formula	space group	system	functional	remark	result	experiment
Ca₉Sn₃N₂ (calcium tin nitride)	P3̄m1, No. 164	calculated at 600 K	r²SCAN	-	50% thermal conductivity accumulation frequency 49 cm^-1; 90% thermal conductivity accumulation frequency 134 cm^-1	-
NiAl2O4	P4122	-	r2SCAN+U and HSE06	-	largest longitudinal piezoelectric stress constant 0.00 C/m2; effective d33 along the optimum direction 0.0 pC/N; largest piezoelectric shear constant d 0.2 pC/N; abs(dh) 0.0 pC/N; longitudinal g_max 0.0 mV m/N; highest thickness coupling coefficient k_t² 0.0 %	-
Rb₂TiTeO₆	R3, No. 146	-	r²SCAN	-	specific heat at constant volume at 298 K 0.437 J/(g K)	-
SrTaO2N	Cc	-	r²SCAN	-	static k value 66.1	SrTaO2N (alloy, I4/mcm): static permittivity = 80 (film, capacitance)
HgAsP	R3m, No. 160	-	r2SCAN + spin-orbit coupling	The undoped crystal's own electrons and holes change the coefficient by 10 μV/K or more up to 10¹⁸ per cm³ at 600 K and up to 10¹⁹ at 900 K, and the second set's often at heavier doping and lower temperature too. Those values, of which some even have their sign reversed, hang on the gap, and on giving electrons and holes the same relaxation time. r2SCAN usually makes a gap too narrow. HSE06 gives these bands a gap of 0.70 eV	intrinsic electron or hole concentration at 300 K 1.1e+15 per cm³; intrinsic electron or hole concentration at 600 K 5.2e+17 per cm³; intrinsic electron or hole concentration at 900 K 5.3e+18 per cm³	-
Ba₃CaSe₄ (barium calcium selenide)	Cmmm, No. 65	hole carriers	HSE06 + spin-orbit coupling	-	maximum PF/τ at 300 K 9.9 ×10¹⁰ W/(m K² s); maximum PF/τ at 600 K 30 ×10¹⁰ W/(m K² s); maximum PF/τ at 900 K 48 ×10¹⁰ W/(m K² s)	-
FeSnRuO₆ (iron tin ruthenium oxide)	P4₂nm, No. 102	-	r2SCAN+U	-	net magnetic moment μ 0.22 μB per atom	-
La₂MgZnS₅ (lanthanum magnesium zinc sulfide)	Cmc2₁, No. 36	calculated at 300 K	r²SCAN	-	median mean free path (MFP) of heat-conducting phonons 36 nm; median vg (heat carriers) 2.7 km/s; thermal-conductivity-weighted median phonon lifetime 11 ps	-